Task: estimate the PET-OMat-S (machine-learned potential) result for AgIn$_{4}$ [I4/mmm] (remark: doubtful: it relaxed to a cell whose proportions differ from the given one's by over 8%; without LO-TO splitting).
Answer: highest-frequency Γ mode without LO–TO splitting 102 1/cm

Task: estimate the GGA-PBEsol result for GaAl$_{2}$Sb$_{3}$ [Imm2] (remark: without LO-TO splitting).
Answer: highest-frequency Γ mode without LO–TO splitting 313 1/cm

Q: What does GGA-PBEsol give for AuZn3 [Pm-3m] (remark: without LO-TO splitting)?
A: The highest-frequency Γ mode without LO–TO splitting is 177 1/cm.

Task: estimate the MACE-MPA-0+D3(BJ) (machine-learned potential) result for ZnSnO$_{2}$ [P4/nmm] (remark: without LO-TO splitting).
Answer: highest-frequency Γ mode without LO–TO splitting 531 1/cm

Q: What does GGA-PBEsol give for SiGe [Pm] (-3% uniaxial strain along [001], other dimensions held) (remark: without LO-TO splitting)?
A: The highest-frequency Γ mode without LO–TO splitting is 490 1/cm.
Experimentally, Si0.5Ge0.5 (diamond-type random alloy, Fd-3m) has a highest zone-centre phonon of 490 cm⁻¹ (film, 300 K, Raman scattering).

Task: estimate the DFT-LDA result for RbPbCl$_{3}$ [Pm$\bar{3}$m] (under 2 GPa) (remark: without LO-TO splitting).
Answer: highest-frequency Γ mode without LO–TO splitting 209 1/cm

Q: What does MACE-MPA-0 (machine-learned potential) give for SnC$_{2}$O$_{6}$ [C222] (remark: doubtful: it relaxed to a cell whose proportions differ from the given one's by over 8%; without LO-TO splitting)?
A: The highest-frequency Γ mode without LO–TO splitting is 1072 1/cm.

Q: What does PET-OMat-S (machine-learned potential) give for IrCo2Pt [C2/m] (remark: without LO-TO splitting)?
A: The highest-frequency Γ mode without LO–TO splitting is 237 1/cm.

Q: What does MACE-MPA-0 (machine-learned potential) give for AlB2-type HfB$_{2}$ [P6/mmm] (remark: without LO-TO splitting)?
A: The highest-frequency Γ mode without LO–TO splitting is 720 1/cm.

Task: estimate the WC result for marcasite-type RuAs$_{2}$ (uniaxial [010] strain of +1%) (remark: without LO-TO splitting).
Answer: highest-frequency Γ mode without LO–TO splitting 296 1/cm

Q: What does PET-OMat-S (machine-learned potential) give for ThSi [P63/mmc] (+3% uniaxial strain along [0001]) (remark: without LO-TO splitting)?
A: The highest-frequency Γ mode without LO–TO splitting is 258 1/cm.

Q: What does GGA-PBEsol give for C15 ScAl2 [Fd-3m] (remark: without LO-TO splitting)?
A: The highest-frequency Γ mode without LO–TO splitting is 474 1/cm.

Q: What does r²SCAN give for YScSi$_{2}$O$_{7}$ [C2] (+3.6% (001) biaxial strain) (remark: without LO-TO splitting)?
A: The highest-frequency Γ mode without LO–TO splitting is 1020 1/cm.

Task: estimate the SevenNet-l3i5 (machine-learned potential) result for ordered Ge$_{0.25}$Si$_{0.75}$O$_{2}$ [Pmmm] ([001]–[100] shear strain: +0.75%) (remark: without LO-TO splitting).
Answer: highest-frequency Γ mode without LO–TO splitting 901 1/cm

Q: What does GGA-PBEsol give for ThAu [Cmcm] (remark: without LO-TO splitting)?
A: The highest-frequency Γ mode without LO–TO splitting is 134 1/cm.

Q: What does GGA-PBEsol give for Y3InC [Pm-3m] (-1.2% biaxial strain in the (110) plane) (remark: without LO-TO splitting)?
A: The highest-frequency Γ mode without LO–TO splitting is 341 1/cm.